[DFT (LDA)] TaCoSn (P6̄2m, No. 189) (remark: doubtful: the average over energy may be far from the value at the Fermi level itself, and can even change the other way): density of states within about 0.2 eV of the Fermi level = 0.701 states/eV per atom
[DFT-PBEsol] Ni₇Sn (P6̄m2, No. 187), (0001) biaxial strain, ε = -3.6%: density of states within about 0.2 eV of the Fermi level = 1.471 states/eV per atom, spin polarisation near the Fermi level = -49.79 %, largest spin moment on one atom = 0.392 μB, energy relative to the unstrained cell = 40.58 meV/atom, mean in-plane stress, positive in tension = -16.96 GPa
[r2SCAN+rVV10] V₄N (Pm3̄m, No. 221), (110) biaxial strain, ε = -0.5%: density of states within about 0.2 eV of the Fermi level = 1.120 states/eV per atom, energy relative to the unstrained cell = -0.465 meV/atom, mean in-plane stress, positive in tension = 0.999 GPa
[HISS] Mn4FePtPd4 (P4mm), on the lattice of Mn4FePtNi4: density of states within about 0.2 eV of the Fermi level = 0.254 states/eV per atom, spin polarisation near the Fermi level = -18.26 %, largest spin moment on one atom = 4.375 μB
[HSEsol] zinc diselenide (ZnSe₂) (Fm3̄m, No. 225): density of states within about 0.2 eV of the Fermi level = 0.485 states/eV per atom, mean Fermi velocity = 10.39 10⁵ m/s
[DFT (r2SCAN)] Fe₂Pt (Fd3̄m, No. 227), FM configuration: density of states within about 0.2 eV of the Fermi level = 0.426 states/eV per atom, largest spin moment on one atom = 2.927 μB
[DFT (r2SCAN)] Hf₃NbCN₂ (Imm2, No. 44), under uniaxial strain of -0.5% in the [001] direction: density of states within about 0.2 eV of the Fermi level = 0.415 states/eV per atom, energy relative to the unstrained cell = 0.452 meV/atom, uniaxial stress, positive in tension = -1.979 GPa
[DFT-PBEsol] RuIrNi₃Al₅ (P4mm, No. 99): density of states within about 0.2 eV of the Fermi level = 0.437 states/eV per atom
[DFT (LDA)] Ir₇RhNi₂ (P3m1, No. 156), under uniaxial strain of +3% in the [0001] direction (remark: doubtful: the average over energy may be far from the value at the Fermi level itself, and can even change the other way): density of states within about 0.2 eV of the Fermi level = 1.496 states/eV per atom
[DFT (r2SCAN)] Hf₂Mn₃Fe (R3̄m, No. 166), (101̄0) biaxial strain, ε = +2.25%: density of states within about 0.2 eV of the Fermi level = 0.585 states/eV per atom, spin polarisation near the Fermi level = 27.50 %, largest spin moment on one atom = 2.175 μB
[DFT-PBEsol] YAuSi (P6₃/mmc, No. 194): density of states within about 0.2 eV of the Fermi level = 0.393 states/eV per atom, shear modulus (Hill average) = 55.07 GPa, Young's modulus (Hill average) = 141.4 GPa, elastic constant C11 = 229.7 GPa, elastic constant C12 = 94.69 GPa, elastic constant C13 = 73.12 GPa
[DFT (LDA)] TiV2Mn (Fm-3m), on the lattice of TiV2Mo: density of states within about 0.2 eV of the Fermi level = 1.665 states/eV per atom, mean Fermi velocity = 3.137 10⁵ m/s, largest spin moment on one atom = 0.000 μB
[DFT (LDA)] Ru₃RhAl₄ (Cmmm, No. 65): density of states within about 0.2 eV of the Fermi level = 0.631 states/eV per atom
[MS-PBEl] La₂PdCdSb₂O₂ (P4̄m2, No. 115), fixed La₂PdZnSb₂O₂ cell: density of states within about 0.2 eV of the Fermi level = 0.281 states/eV per atom
[TM] Ta₅Mn₃ (P4/mmm, No. 123): density of states within about 0.2 eV of the Fermi level = 0.338 states/eV per atom
[HSEsol] BaCo3Cu2 (P6/mmm): density of states within about 0.2 eV of the Fermi level = 0.292 states/eV per atom, spin polarisation near the Fermi level = -21.35 %, shear modulus (Hill average) = 34.00 GPa, Young's modulus (Hill average) = 89.37 GPa, elastic constant C11 = 125.5 GPa, elastic constant C12 = 67.78 GPa
[DFT (r2SCAN)] Zr₄PtCu (I422, No. 97), (100) biaxial strain, ε = +1%: density of states within about 0.2 eV of the Fermi level = 0.978 states/eV per atom, energy relative to the unstrained cell = 1.429 meV/atom, mean in-plane stress, positive in tension = 1.244 GPa
[DFT (LDA)] CuGeIn2O5 (P3m1): density of states within about 0.2 eV of the Fermi level = 0.364 states/eV per atom
[DFT-PBEsol] TiCuB (P3̄m1, No. 164): density of states within about 0.2 eV of the Fermi level = 0.475 states/eV per atom
[hybrid DFT (HSE06)] NbPtSe₂Te₂ (P3̄m1, No. 164): density of states within about 0.2 eV of the Fermi level = 0.297 states/eV per atom
[rev-vdW-DF2] TiMo₂Se₆ (P3m1, No. 156), applied [11̄00]–[112̄0] shear of +1.8% (remark: doubtful: the average over energy may be far from the value at the Fermi level itself, and can even change the other way): density of states within about 0.2 eV of the Fermi level = 0.192 states/eV per atom
[DFT-PBEsol] Sb2STe2 (Imm2), on the lattice of In2STe2: density of states within about 0.2 eV of the Fermi level = 0.421 states/eV per atom
[r2SCAN+SOC] BaHgZn2 (R3m), on the lattice of BaMgZn2: density of states within about 0.2 eV of the Fermi level = 0.697 states/eV per atom, mean Fermi velocity = 4.523 10⁵ m/s
[rev-vdW-DF2] rock salt cadmium selenide: density of states within about 0.2 eV of the Fermi level = 0.346 states/eV per atom, mean Fermi velocity = 3.903 10⁵ m/s, shear modulus (Hill average) = 29.43 GPa, Young's modulus (Hill average) = 76.82 GPa, energy relative to the NiAs type structure = -33.44 meV/atom, Poisson's ratio (Hill average) = 0.305 [expt.: CdSe (P63mc): shear modulus = 15.3 GPa, Young's modulus = 42.17 GPa (polycrystal, 295 K, from pulse-echo speeds of sound), Poisson's ratio = 0.37]
[hybrid DFT (HSE06)] CuAu₂In₂ (P3̄m1, No. 164): density of states within about 0.2 eV of the Fermi level = 0.205 states/eV per atom
[DFT-PBEsol] Hf₂VGe₂ (P4/mbm, No. 127): density of states within about 0.2 eV of the Fermi level = 0.527 states/eV per atom, shear modulus (Hill average) = 99.39 GPa, Young's modulus (Hill average) = 246.6 GPa, elastic constant C11 = 268.2 GPa, elastic constant C12 = 110.4 GPa, elastic constant C13 = 105.3 GPa
[r2SCAN+rVV10] CaCu₂O₃ (Cmmm, No. 65): density of states within about 0.2 eV of the Fermi level = 0.323 states/eV per atom
[MGGAC] Co₂NiAg₃ (P3m1, No. 156): density of states within about 0.2 eV of the Fermi level = 0.667 states/eV per atom, spin polarisation near the Fermi level = -59.66 %, largest spin moment on one atom = 2.023 μB
[hybrid DFT (HSE06)] In₃Sb₂As (I4/mmm, No. 139), under uniaxial strain of +0.8% in the [110] direction: density of states within about 0.2 eV of the Fermi level = 0.487 states/eV per atom
[rev-vdW-DF2] Hf₂SnS₅Te (P3m1, No. 156), (0001) biaxial strain, ε = +1.5%: density of states within about 0.2 eV of the Fermi level = 0.135 states/eV per atom, energy relative to the unstrained cell = 3.791 meV/atom, mean in-plane stress, positive in tension = 1.841 GPa
[DFT (r2SCAN)] NiPt₆In (P4/mmm, No. 123), (100) biaxial strain, ε = +2%: density of states within about 0.2 eV of the Fermi level = 1.247 states/eV per atom, energy relative to the unstrained cell = 7.680 meV/atom, mean in-plane stress, positive in tension = 3.733 GPa
[DFT-PBEsol] hexagonal close-packed lutetium, +1.5% axial strain along [112̄0] at fixed cross-section: density of states within about 0.2 eV of the Fermi level = 1.644 states/eV per atom, mean Fermi velocity = 3.049 10⁵ m/s, energy relative to the unstrained cell = 1.820 meV/atom, uniaxial stress, positive in tension = 1.426 GPa